First-principles data

formula & space group & case & functional & remark & result & experiment \\
\hline
SrPtAl$_{6}$ & No. 123 & - & PBEsol+SOC & doubtful & N(E) within ~0.4 eV of E$_{F}$ 0.284 states/eV per atom & - \\
Au$_{2}$Zn$_{3}$Sn$_{2}$ & No. 194 & neutral O$_{i}$ defect, 42-atom host supercell, chemical potentials taken from the elemental phases & vdW-DF-C09 & doubtful: it includes the strain energy of another functional's geometry & defect formation enthalpy ΔH$_{f}$ -1.78 eV & - \\
Ba3SnS4 & Pmm2 & neutral S vacancy (next to 5 Ba and 1 Sn), 32-atom cell, from the pure elements & DFT-HSE06 & doubtful: it includes the strain energy of another functional's geometry & defect formation enthalpy ΔH$_{f}$ 3.85 eV & - \\
Ge$_{5}$Si$_{7}$ & No. 115 & Al$_{Si}$ defect (site 1 of 4), 1 of 28 replaced & r²SCAN+rVV10 & - & calculated largest spacing between adjacent energy levels near the Fermi level 0.434 eV; calculated HOMO-LUMO energy gap ΔE$_{HL}$ 0.000 eV & - \\
scheelite-type BaWO$_{4}$ & No. 88 & Cs$_{Ba}$ defect, 1 of 4 replaced & DFT-r2SCAN & - & a-axis length 5.739 Å; c-axis length 12.78 Å; ⟨d⟩ from the doped site to its 8 NNs 2.954 Å; relative change in mean atomic volume 4.175 % & - \\
Ba2LaRuO6 & P-1 & Mg substituting for La, 1 in 4 & DFT-HSE06 & not the ground state; doubtful: differences from other cells or methods may come from unequal k-meshes, smearings or other settings & maximum local spin moment 1.821 μ_B & - \\
3R β-CuCNS & - & - & DFT-HSE06 & - & calculated largest spacing between adjacent energy levels near the Fermi level 3.405 eV; calculated HOMO-LUMO energy gap ΔE$_{HL}$ 3.405 eV & band gap = 3.6 eV (beta, hexagonal (rhombohedral), powder, UV-visible absorption) \\
AgCuSb & No. 129 & - & vdW-DF3-opt2 & - & formation energy 0.07 eV atom⁻¹ & - \\
Pd$_{2}$In(001) surface & No. 62 & 4.1 Å thick film & HSE12s & - & N(E) within ~0.2 eV of E$_{F}$ 0.360 states/eV per atom & - \\
C2BiO3 & C2/m & neutral C vacancy, 36-atom cell, from the pure elements & rev-vdW-DF2 & - & defect formation enthalpy ΔH$_{f}$ 0.62 eV & - \\
CaAu6Si2 & P4/mmm & Pt substituting for Au (14-fold site), 1 in 24 & DFT-HSE06 & - & N(E) within ~0.4 eV of E$_{F}$ 0.230 states/eV per atom & - \\
PdTe$_{2}$ & No. 62 & - & rev-vdW-DF2 & - & N(E) within ~0.4 eV of E$_{F}$ 0.455 states/eV per atom & - \\
Ca$_{2}$Ag$_{3}$AuSi$_{2}$S$_{8}$ & No. 3 & - & SCAN+rVV10 & - & threshold energy for strong absorption (10 per micrometer) 2.898 eV; optical reflectivity at a wavelength of 589 nm 22.16 %; real part of the complex refractive index at 589 nm 2.777; k (589 nm) 0.062; real part of the complex refractive index at 193 nm 2.158; k (193 nm) 1.682 & - \\
TaTi3V6W2 & R3m & - & DFT-PBEsol & - & N(E) within ~0.4 eV of E$_{F}$ 1.511 states/eV per atom; max. Γ phonon freq. (computed cell) 379.0 cm⁻¹; mixing energy relative to Ta$_{2}$V$_{3}$W and Ti$_{2}$V$_{3}$W in the R-3m structure -0.295 meV atom⁻¹ & - \\
PoBiBr & No. 156 & freestanding sheet, 3-layer & HISS+SOC & doubtful: so small a gap may close between the k-points & calculated bandgap 0.07 eV & - \\
Ga$_{4}$AlN$_{3}$P$_{2}$ & No. 5 & - & DFT-PBEsol & - & electron effective mass 0.14 m₀ & - \\
Ti$_{6}$CuGa$_{2}$ & No. 189 & Hf$_{Ti}$ defect (12-fold site), 1 of 18 replaced & DFT-HSE06 & doubtful: it includes the strain energy of another functional's geometry & substitution energy E$_{sub}$ 0.17 eV & - \\
V5MnFe4 & P4/mmm & (101) surface, 11.1 Å film & DFT-PBEsol & doubtful & maximum local spin moment 1.199 μ_B & - \\
TiCrAl$_{6}$ & No. 123 & neutral V$_{Ti}$ defect, simulation box of 32 atoms & PBEsol+DMFT & - & largest long-lived d-shell local moment in the paramagnetic state 1.918 μ_B; largest unscreened (instantaneous) d-shell local moment 2.656 μ_B & - \\
BaVF$_{6}$(11-20) surface & No. 166 & 7.4 Å thick film & DFT-HSE06 & - & net spin moment 0.12 μB per atom & - \\
In$_{2}$Sb$_{3}$GaTe$_{9}$ & No. 8 & - & r²SCAN+D3(BJ) & - & formation energy -0.23 eV atom⁻¹ & - \\
ordered Sr$_{0.25}$Ca$_{0.75}$HfO$_{3}$ & No. 6 & Sb$_{Ca}$ defect (site 2 of 3), 1 of 6 replaced & SevenNet-l3i5 (machine-learned potential) & - & substitution energy E$_{sub}$ 5.96 eV & - \\
ThIrSi3 & I4mm & neutral Th vacancy, 25-atom cell & DFT-HSE06 & - & N(E) within ~0.4 eV of E$_{F}$ 0.273 states/eV per atom & - \\
Ba3Ge2Te6 & I4/mmm & - & DFT (LDA) & - & N(E) within ~0.4 eV of E$_{F}$ 0.276 states/eV per atom & - \\